Simulation summary

AlGa3N6Sc2 (C2/m) was studied in HSE06, where its volume equals 9.8 Å^3/atom.

Within r²SCAN, the (11-20) surface of InGa4As3Sb2 (R3m) (8.4 Å film) is found to have an IP of 5.00 eV.

Within LDA, a (11-20) slab of CdHg3S2Te2 (R3m) (6.6 Å film) (remark: doubtful: it includes the strain energy of another functional's geometry) is found to have a surface energy of 0.28 J/m^2.

The (11-20) surface of BaOsF6 (R-3) (3.7 Å film) was studied in HSE06, where its IP equals 6.42 eV.

Within SCAN+rVV10, Mg2Pb3Se3Te2 (Imm2) is found to have a strong-absorption onset (α = 10 μm⁻¹) of 1.714 eV, an optical reflectivity at a wavelength of 589 nm of 52.80 %, a real refractive index (589 nm) of 5.811, an optical extinction coefficient at a wavelength of 589 nm of 1.689, a real refractive index (193 nm) of 1.578 and an optical extinction coefficient at a wavelength of 193 nm of 1.689.

A neutral missing F atom (site 3 of 3) in Cs3F6Y (P-1) (30-atom cell) was studied in r²SCAN (remark: doubtful: the result may have an error that comes from the set-up or the analysis), where its maximum spin magnetic moment on a single atom equals 0.048 μ_B.

Within PET-OMat-S (machine-learned potential), PtTiZr4 (Amm2) is found to have an enthalpy of formation of -0.32 eV atom⁻¹.

Within rev-vdW-DF2, Li replacing Cu in Cu2MgS4Sb (I-42m) (1 in 8) is found to have a D(E) averaged from about 0.4 eV below to about 0.4 eV above E_F of 0.327 states/eV per atom.

Within PBEsol, Ti replacing Sn in O8SiSn6 (I-4m2) (1 in 12) (remark: doubtful: the moment doesn't fit the electron count, so bands are partly filled on this k-mesh) is found to have a cell spin magnetic moment of 1.109 μ_B and a maximum spin magnetic moment on a single atom of 0.444 μ_B.

Within HSE12s, a (101) slab of tetragonal lanthanum orthoniobate (4.9 Å film) is found to have a computed electronic band gap of 5.97 eV. In the lab, bulk LaNbO4 (monoclinic fergusonite, C2/c) shows a band gap of 4.35 eV (powder, UV-vis diffuse reflectance).

Within HSE06, Be3STe3Zn (R3m) is found to have a volume of 21.7 Å^3/atom.

Within MS1, a (11-20) slab of As2HfMg (R-3m) (11.4 Å film) is found to have a D(E) averaged from about 0.2 eV below to about 0.2 eV above E_F of 0.092 states/eV per atom.

Within HSE06, Cu substituting for Mn in MnIr3 (P-6m2) (1 in 9) is found to have a D(E) averaged from about 0.4 eV below to about 0.4 eV above E_F of 0.714 states/eV per atom.

Hf substituting for Zr (site 2 of 2) in D024 ZrPt3 (P63/mmc) (1 in 8) was studied in r²SCAN+D3(BJ)-ATM, where its ΔE_sub equals -0.12 eV.

Within PBEsol, a (10-11)-cut slab of AlFe3Ge (about 8 Å thick (on the ordered crystal's own axes)) is found to have a D(E) averaged from about 0.2 eV below to about 0.2 eV above E_F of 0.769 states/eV per atom, a near-E_F spin polarization of -25.03 % and a maximum spin magnetic moment on a single atom of 2.066 μ_B.

Within HSE12, a (11-20) slab of Al2Ga2NP3 (P3m1) (5.5 Å film) is found to have a computed electronic band gap of 2.33 eV.